DFT results

Crystal	Symmetry	System	expt.	Theory	Remark	Result
Bi4Sb2Se4Te5	P1	Pb atom occupying a Sb lattice site (Pb_Sb) (next to 4 Se and 2 Te), on 1 of 4 sublattice sites	-	r²SCAN+rVV10	-	calculated widest gap near the Fermi level 0.385 eV; calculated gap between filled and empty levels 0.000 eV
Ca2GaBi4	I4/mmm	neutral Ca-on-Bi antisite (Ca_Bi), 28-atom host supercell, chemical potentials taken from the elemental phases	-	SevenNet-0 (machine-learned potential)	-	defect formation energy -0.64 eV
Ag3Ga2AlSeS5	P1	-	-	r²SCAN	-	energy of formation -0.71 eV per atom
NiRe2O8	P-3m1	sheet, 2 layers	-	r²SCAN+rVV10	-	ionization potential 8.12 eV
RhCu2In(100) surface	I-4m2	slab thickness = 5.8 Å	-	r²SCAN+SOC	-	work function 4.48 eV
ordered PbSe0.5Te0.5	Pmm2	P atom occupying a Se lattice site (P_Se), on 1 of 8 sublattice sites	undoped PbSe0.5Te0.5 (alloy, Fm-3m): band gap = 0.3 eV (300 K, optical gap)	HSE	-	calculated widest gap near the Fermi level 0.783 eV; calculated gap between filled and empty levels 0.000 eV
B2 VRu	Pm-3m	Zn substituting for V, 1 in 16	-	r²SCAN	-	lattice constant a 2.985 Å; mean distance from the doped site to its 8 nearest neighbours 2.620 Å; change in volume per atom -0.088 %
KIrF6(11-20) surface	R-3m	slab thickness = 3.8 Å	-	LDA	-	work function 6.81 eV
PbSe(10-10) surface	P63/mmc	slab thickness = 7.3 Å	-	r²SCAN	-	ionization potential 5.02 eV
ordered Hg0.4Zn0.6Te(11-20) surface	R3m	slab thickness = 8.8 Å	-	PET-OMAD-S (machine-learned potential)	-	surface energy 0.21 J/m²
LaTlSe2	R-3m	neutral Se-on-Tl antisite (Se_Tl), supercell of 28 atoms	-	GGA-PBEsol	doubtful: two programs disagree under PBEsol	largest spin moment on one atom 0.859 μB
ZrI2	-	S atom occupying an I lattice site (S_I) (site 1 of 2) in a sheet, on 1 of 24 sublattice sites	-	GGA-PBEsol	doubtful	ionization potential 3.95 eV
Au12Cu3Zn	P4/mmm	-	-	r²SCAN	-	lattice constant a 4.009 Å; lattice constant c 16.19 Å
WPO4F	C2/c	-	-	r²SCAN	doubtful: it includes the strain energy of another functional's geometry	energy of formation -2.14 eV per atom
A15 Mo3Sn	-	Ta atom occupying a Mo lattice site (Ta_Mo), on 1 of 24 sublattice sites	-	HSEsol	-	density of states within about 0.4 eV of the Fermi level 0.459 states/eV per atom
CuIn3P2Te2	P-4m2	Ge atom occupying a P lattice site (Ge_P), on 1 of 8 sublattice sites	-	rVV10	-	calculated gap between filled and empty levels 0.000 eV